DFT results

We ran GFN1-xTB (tight binding) on InGaAl4P6 in C222 (+0.75% uniaxial strain along [010]) and found that its energy relative to the unstrained structure is 0.237 meV/atom and its uniaxial normal stress (compression negative) is 0.464 GPa.
We ran SevenNet-l3i5 (machine-learned potential) on rhombohedral Au4Li in R-3m ((0001) in-plane biaxial strain of -1%) and found that its energy relative to the unstrained structure is 2.245 meV/atom and its mean in-plane stress (negative in compression) is -2.215 GPa.
We ran PBE+D3(BJ) on tetragonal Bi2O2Se in I4/mmm (-2.4% axial strain along [001] at fixed cross-section) and found that its lowest zone-center optical phonon frequency (negative if imaginary) is 64.07 cm⁻¹.
When rhombohedral HfZr2WCl12 in R-3m is calculated with PET-MAD-S 1.6 (machine-learned potential), the lowest zone-center optical phonon frequency (negative if imaginary) is -52.04 cm⁻¹.
We ran LDA on Tl2CsScF6 in I4/m and found that its volume per atom is 18.7 Å³ per atom.
We ran GGA-PBE on tetragonal Ge5STe4 in I4/mmm and found that its cell length a is 4.189 Å, its unit-cell edge length c is 29.51 Å, its density ρ is 5.809 g/cm³ and its mean nearest-neighbor separation is 2.847 Å.
When cubic FeCoPd2 in Fm-3m (with the lattice vectors of FeCoMn2) is calculated with GGA-PBEsol, the magnetization M is 1.24 μB/atom.
We ran MACE-MPA-0 (machine-learned potential) on orthorhombic Al3As2Sb in Imm2 (uniaxial strain ε = +2% along [010]) and found that its energy relative to the unstrained structure is 2.575 meV/atom and its uniaxial normal stress (compression negative) is 1.619 GPa.
When monoclinic B3Al3N4P2 in Cm is calculated with PET-OMat-S (machine-learned potential), the volume per atom is 10.9 Å³ per atom.
When fluorite-type SiO2 is calculated with GGA-PBEsol, the relative energy vs. the C2/c polymorph is 1102 meV/atom.
When C15 MgCu2 (under 15 GPa) is calculated with GGA-PBEsol, the lowest zone-center optical phonon frequency (negative if imaginary) is 110.0 cm⁻¹.
We ran GGA-PBEsol on cubic CsBiO3 in Pm-3m and found that its density ρ is 7.943 g/cm³, its mean nearest-neighbor separation is 2.348 Å, its cell length a is 4.336 Å and its Cs-site bond length averaged over the 12 nearest neighbours is 3.066 Å.
When VAl3N in Pm-3m is calculated with SevenNet-l3i5 (machine-learned potential), the vL (polycrystal) is 5.953 km/s, the polycrystalline transverse sound velocity is 2.787 km/s and the elastic Debye temperature θD is 398.3 K.
When a freestanding sheet of TiF3 is calculated with r²SCAN, the E_vac − E_CBM is 4.74 eV.
When calcite-type VBO3 (+2.4% biaxial (0001) strain at constant perpendicular cell length) is calculated with GGA-PBEsol, the magnetization M is 0.40 μB/atom. In the lab, unstrained VBO3 (R-3c) shows a net moment of 0.362 μB/atom (from static magnetisation).
When cubic BaCu3Ru4O12 in Im-3 is calculated with SevenNet-l3i5 (machine-learned potential), the volume per atom is 10.8 Å³ per atom.
When rhombohedral Mn2O3 in R-3c (ferromagnetic configuration) is calculated with HSE03 (remark: doubtful: a missing or small moment may come from starting with too little spin, or none), the maximum site-projected spin moment is 1.913 μB. As measured, Mn2O3 (Pbca) has an ordered moment of 4.2 μB (for Mn, 2 K, neutron powder diffraction).
We ran r²SCAN on orthorhombic TaGeSi in Fdd2 and found that its cell length a is 4.866 Å, its b is 8.696 Å, its unit-cell edge length c is 8.736 Å, its density ρ is 10.12 g/cm³, its mean nearest-neighbor separation is 2.566 Å and its distance from silicon to the closest atom in its first coordination shell is 2.533 Å.
We ran GGA-PBE on Hf3NbN4 in Pm-3m and found that its density ρ is 12.41 g/cm³, its mean nearest-neighbor separation is 2.254 Å, its cell length a is 4.507 Å and its Hf-site bond length averaged over the 6 nearest neighbours is 2.254 Å.
When tetragonal SrSnPb2 in P4/mmm (under 1.5 GPa) is calculated with PBE+D3(BJ) (remark: doubtful), the D(E) averaged from about 0.2 eV below to about 0.2 eV above EF is 0.337 states/eV per atom and the mean Fermi speed is 5.069 10⁵ m/s.
When orthorhombic ZnNiCd2F8 in Immm is calculated with PET-OMat-S (machine-learned potential), the volume per atom is 13.9 Å³ per atom.
When trigonal Gd2O3 in P-3m1 (with the lattice vectors of La2O3) is calculated with GGA-PBE, the theoretical band gap is 2.46 eV. Measurements on unstrained Gd2O3 (Ia-3) find a band gap of 5.4 eV (at an unstated temperature).
When rhombohedral ScZnInO4 in R3m ([0001], [1-100] shear strain component = +1.5%) is calculated with GGA-PBE, the electron effective mass is 0.26 mₑ.
When tetragonal Cs2PbHgBr6 in P4/mmm is calculated with GGA-PBE, the volume per atom is 40.1 Å³ per atom.
We ran GGA-PBE on a sheet of HfMoSe2Te2 and found that its mean nearest-neighbor separation is 2.656 Å, its height difference Δz between the highest and lowest atoms is 3.530 Å, its cell length a is 3.632 Å, its b is 6.268 Å and its Mo-site bond length averaged over the 6 nearest neighbours is 2.689 Å.
We ran GGA-PBE on TiO2-II in Pbcn (remark: doubtful) and found that its electron effective mass is 2.01 mₑ. In the lab, TiO2 (anatase, I41/amd) shows an electron mass of 1 m_e (approximate).
When orthorhombic AlB3N3As in Pmm2 (with the lattice vectors of AlB3N3P) is calculated with HSE, the theoretical band gap is 1.62 eV.
When trigonal MgZnO2 in P-3m1 (uniaxial strain ε = -1.2% along [11-20]) is calculated with GGA-PBEsol, the direction-averaged hole mass mh (harmonic mean) is 1.232 mₑ, the energy relative to the unstrained structure is 1.081 meV/atom and the uniaxial normal stress (compression negative) is -3.086 GPa.
We ran PBE0 on a freestanding sheet of PbO (strained +3% along both in-plane axes) and found that its E_vac − E_CBM is 1.52 eV.
We ran GGA-PBEsol on tetragonal MnCo6Pt in P4/mmm (uniaxial strain ε = -2% along [110]) (remark: doubtful) and found that its mean transverse strain ε_trans is 0.487 %.
We ran HSE06+D3(BJ)-ATM on monoclinic TiSiO4 in C2 (+2% biaxial (001) strain at constant perpendicular cell length) and found that its theoretical lowest direct bandgap is 5.408 eV.
When rutile GeO2 in P42/mnm (-2% biaxial strain in the (001) plane) is calculated with GGA-PBEsol, the mean in-plane stress (negative in compression) is -8.517 GPa.